crystal & symmetry & system & measured & functional & remark & result \\
\hline
In2CaGe & Fm-3m & - & - & vdW-DF-C09 & - & formation energy -0.21 eV/atom \\
AlZn2NaSe4 & Aem2, orthorhombic & - & - & DFT (r2SCAN) & doubtful & harmonic mean of the directional hole effective masses 1.190 m_e \\
Mo2Co5NiAl4 & I4/mmm & - & - & hybrid DFT (HSE06) & - & volume per atom 11.6 Å3/atom \\
ZnEu & Pnma, orthorhombic & - & - & PET-OMat-S (machine-learned potential) & - & polycrystalline shear modulus in the Voigt-Reuss-Hill approximation 11.01 GPa; VRH-averaged elastic modulus E 29.19 GPa; polycrystalline Poisson's ratio ν (Hill average) 0.325; speed of sound (longitudinal, polycrystalline) 2.565 km s⁻¹; polycrystalline shear wave velocity 1.305 km s⁻¹; Debye temperature from elastic constants 143.6 K \\
BaNiBi2 & Cmcm & - & - & DFT (PBEsol) & - & volume per atom 27.9 Å3/atom \\
Li3TaO4 & Pmn21 & at 2.5 GPa & Li3TaO4 (C2/c) at ambient pressure: volume = 9.43 Å³/atom (293 K, diffraction) & PET-MAD-S 1.6 (machine-learned potential) & - & volume per atom 10.2 Å3/atom \\
CdAgTlS2 & P2/c, monoclinic & - & - & DFT (LDA) & - & volume per atom 23.6 Å3/atom \\
MoMnSc2O6 & R3, rhombohedral & - & - & DFT (PBEsol) & doubtful & magnetization M 0.30 μ_B/atom \\
Ga3Ni4In & R-3m, rhombohedral & +3% strain applied along the [11-20] axis & - & DFT (PBEsol) & - & density of states N(E) averaged over approximately EF ± 0.2 eV 0.432 states/eV per atom; strain-induced change in total energy 3.900 meV per atom; uniaxial stress (tension positive) 3.435 GPa \\
Ge3Si & P2_1/m, monoclinic & (001) plane strained biaxially by +2% & - & DFT (LDA) & - & volume per atom 21.8 Å3/atom \\
Sc4S3 & Cmmm & -1.5% biaxial strain in the (001) plane & - & DFT (r2SCAN) & - & density of states N(E) averaged over approximately EF ± 0.2 eV 0.481 states/eV per atom; strain-induced change in total energy 5.194 meV per atom; ⟨σ∥⟩ (tension positive) -2.822 GPa \\
C8H8BrNTe2 & P21 & - & - & PBEsol+D3(BJ) & - & density of states N(E) averaged over approximately EF ± 0.4 eV 0.095 states/eV per atom \\
Ba4YBiO8 & Cmmm & - & - & hybrid DFT (HSE06) & - & calculated band gap 3.35 eV \\
SO2 & Fm-3m, cubic & - & - & r2SCAN+rVV10 & doubtful: the gap is so narrow that the bands may be crossed or inverted & calculated band gap 0.04 eV \\
Mo2W3 & Fmmm, orthorhombic & -1.5% strain applied along the [001] axis & - & DFT (PBEsol) & doubtful & strain-induced change in total energy 4.159 meV per atom \\
Ni3In & Pm-3m & +1.8% shear strain between [110] and [001] & - & TPSS & - & density of states N(E) averaged over approximately EF ± 0.2 eV 0.874 states/eV per atom; average band velocity magnitude at EF 2.582 10⁵ m/s; degree of spin polarisation around EF -58.73 %; maximum site-projected spin moment 0.280 μ_B; strain-induced change in total energy 1.428 meV per atom; τ_shear 2.009 GPa \\